Sn5SSeTe3 (space group I4mm, No. 107); PET-OMAD-S (machine-learned potential); E_f: -0.33 eV per atom
KSbCuO3 (space group Imm2); SevenNet-0 (machine-learned potential); E_f: -0.91 eV per atom
YGa2 (space group P6/mmm, No. 191); MACE-MPA-0 (machine-learned potential); E_f: -0.68 eV per atom [experimental value: formation enthalpy = -204.3 kJ/mol (powder, high-temperature direct synthesis calorimetry)]
InGaSe2 (space group I222, No. 23); LDA (remark: doubtful: it includes the strain energy of another functional's geometry); E_f: -0.38 eV per atom
Mn2SSe (space group C2/m); PBEsol; E_f: -0.40 eV per atom
Sr2HfTiO6 (space group Pmm2, No. 25); PBE (remark: doubtful: it includes the strain energy of another functional's geometry); E_f: -3.27 eV per atom
Ga4Al3As7 (space group R3m, No. 160), R3m site ordering, fraction of unlike pairs = 14%; PBEsol; E_f: -0.36 eV per atom
Sr3Nb2HfO9 (space group P-3m1, No. 164); SevenNet-l3i5 (machine-learned potential); E_f: -2.93 eV per atom
Al2CaS4 (space group Fd-3m, No. 227); PET-OMAD-S+D3(BJ) (machine-learned potential); E_f: -1.42 eV per atom
Zn4GeSi3N8 (space group P-4, No. 81); MACE-MPA-0+D3(BJ) (machine-learned potential); E_f: -0.78 eV per atom
CdPb3Cu2O6 (space group P4mm, No. 99); LDA (remark: doubtful: it includes the strain energy of another functional's geometry); E_f: -1.00 eV per atom
YAl4GaN6 (space group P3m1, No. 156); r2SCAN+rVV10; E_f: -1.44 eV per atom
GST124 (GeSb2Te4) (space group R3m, No. 160); LDA; E_f: -0.10 eV per atom [experimental value: GeSb2Te4 (layered tetradymite-like, R-3m): formation enthalpy = -79.14 kJ/mol (298 K, silver-saturated, extrapolated from 455-505 K, EMF of galvanic cells)]
SnWO5 (space group Cm); WC (remark: doubtful: it includes the strain energy of another functional's geometry); E_f: -1.82 eV per atom
magnesium metatitanate (MgTiO3) (space group C2/m, No. 12); PBEsol; E_f: -2.94 eV per atom [experimental value: MgTiO3 (R-3): formation enthalpy = -1570 kJ/mol (298 K, Kubaschewski's thermochemical tables)]
TaNbC2 (space group P4/mmm, No. 123); TPSS; E_f: -0.70 eV per atom